Calculated properties

1. monoclinic HfO2 (P21/c): RPBE calculated maximum bandgap in the neighbourhood of the Fermi energy 4.117 eV, calculated ε(lowest unoccupied) − ε(highest occupied) 4.117 eV [measured: band gap 5.8 eV (monoclinic)]
2. Heusler FeCo2Ge(110) slab, t_film = 4.0 Å: LDA N(E) within ~0.2 eV of E_F 0.897 states/eV per atom, spin polarisation of the electronic states near the Fermi level -35.50 %, maximum atom-resolved spin moment 2.906 Bohr magnetons
3. NbTaAl2O8 (#30), W_Ta defect, 1-in-4 replacement: PBE0 calculated maximum bandgap in the neighbourhood of the Fermi energy 2.707 eV, calculated ε(lowest unoccupied) − ε(highest occupied) 2.070 eV, total spin moment per cell 1 Bohr magnetons
4. GeSiO4 (#18): HSE06@PBE calculated direct band gap 4.776 eV
5. TeS3 (#229), P_Te defect, 1-in-8 replacement: rSCAN N(E) within ~0.4 eV of E_F 0.523 states/eV per atom
6. LiRhB2 (P-6m2), P substituting for B, 1 in 12: GGA-PBE (remark: doubtful: it includes the strain energy of another functional's geometry) energy of substitution 1.01 eV
7. In (Fm-3m): PET-OMat-S (machine-learned potential) V/N 27.5 Å^3/atom [measured: In (I4/mmm): volume 25.49 Å³/atom (diffraction)]
8. CuNi2Co3 (#164): GGA-PBE N(E) within ~0.4 eV of E_F 1.078 states/eV per atom, spin polarisation of the electronic states near the Fermi level -65.93 %, maximum atom-resolved spin moment 1.788 Bohr magnetons
9. PtPd(100) slab (#129), t_film = 5.5 Å: LDA avg. NN distance r_NN 2.644 Å, z_max − z_min of the slab's atomic positions 3.978 Å, closest atom–atom distance 2.629 Å
10. Ge2SiN4 (#6), neutral v_Si defect (site 2 of 2), 42-atom supercell: r2SCAN+rVV10 total spin moment per cell 4 Bohr magnetons, maximum atom-resolved spin moment 0.774 Bohr magnetons
11. SnPbTe2 (#166), neutral Pb_Te defect, relative to the pure elements, supercell of 28 atoms: GGA-PBEsol formation energy 1.74 eV
12. NbTaN2 (#36): PET-OMat-S (machine-learned potential) VRH shear modulus G 221.2 GPa, Young's modulus (Voigt–Reuss–Hill average) 543.1 GPa, Poisson's ratio (Voigt–Reuss–Hill average) 0.228, polycrystalline P-wave velocity 7.431 km s⁻¹, polycrystalline transverse sound velocity 4.413 km s⁻¹, Debye temperature from elastic constants 653.6 K
13. SnPbSi3Ge5 (Cm): GGA-PBE average distance between Sn and its 4 nearest neighbours 2.654 Å, average distance between Pb and its 4 nearest neighbours 2.724 Å
14. CuO (cupric oxide) (#131): GGA-PBE cell length a 2.949 Å, lattice parameter c 5.150 Å
15. Al3Na7O8 (#2), neutral Li_i defect, relative to the pure elements, supercell of 36 atoms: r2SCAN+rVV10 formation energy 1.31 eV
16. cubic silicon diarsenide, neutral C_i defect, 24-atom supercell: GGA-PBE maximum change in position of a host atom 0.750 Å
17. TiGeSi (#22): GGA-PBE E_form -0.46 eV/atom
18. Al3ZnC3 (#160), neutral v_C defect (next to 3 Al and 3 Zn), 28-atom supercell: GGA-PBEsol N(E) within ~0.4 eV of E_F 0.236 states/eV per atom
19. ZnCdMgO3 (#8): GGA-PBEsol cell length a 11.08 Å, lattice constant b 3.317 Å, lattice parameter c 4.714 Å, ρ 5.293 g cm⁻³, avg. NN distance r_NN 2.003 Å, conventional unit cell angle β 115.1 degrees
20. SnSi2C3 (Cmc21): GGA-PBEsol (remark: doubtful) average electron effective mass 0.33 mₑ
21. MgBaF2Cl2 (#8), Se_Cl defect (site 2 of 4), 1-in-8 replacement: WC total spin moment per cell 1 Bohr magnetons, maximum atom-resolved spin moment 0.435 Bohr magnetons
22. Pd2SrAs2 (#139): GGA-PBE cell length a 4.446 Å, lattice parameter c 10.38 Å, ρ 7.291 g cm⁻³, avg. NN distance r_NN 2.739 Å, closest atom–atom distance 2.574 Å [measured: a = 4.383, c = 10.179 Å]
23. MoSnS4 (#8), 2D sheet, number of layers: 2: LDA workfunction 5.97 eV
24. Cd3SSeTe (#156), neutral Cd_i defect, relative to the pure elements, supercell of 24 atoms: PBE+D3(BJ) (remark: doubtful: it includes the strain energy of another functional's geometry) formation energy 1.69 eV
25. GaInCu2Se4 (#121): GGA-PBEsol V/N 22.7 Å^3/atom
26. ZnBe3O4 (#38), Cl_O defect (next to 4 Be), 1-in-16 replacement: PBE+D3 (remark: doubtful: it includes the strain energy of another functional's geometry) energy of substitution 5.13 eV
27. Al4N3P (#215), neutral Ar_i defect, relative to the pure elements, supercell of 64 atoms: PET-OMAD-S (machine-learned potential) (remark: doubtful: the cells may differ in a second way, such as a distortion that only some of them made, so their differences needn't come from the stated change) formation energy -0.05 eV
28. rock-salt lithium chloride (#225): GGA-PBEsol V/N 16.2 Å^3/atom [measured: volume 17.00 Å³/atom (diffraction)]
29. AgLiCl2 (R-3m), (10-10) surface, 6.5 Å film: GGA-PBEsol calculated energy band gap 1.28 eV
30. GaAs (gallium arsenide), (110) slab, t_film = 12.1 Å: r²SCAN ionization potential 5.20 eV [measured: ionisation energy 5.56 eV ((110) face)]
31. GaAlScN3(010) slab (#15), t_film = 4.6 Å: GGA-PBE ionization potential 4.06 eV
32. In2Ag3Zr3 (#25): GGA-PBEsol N(E) within ~0.4 eV of E_F 0.846 states/eV per atom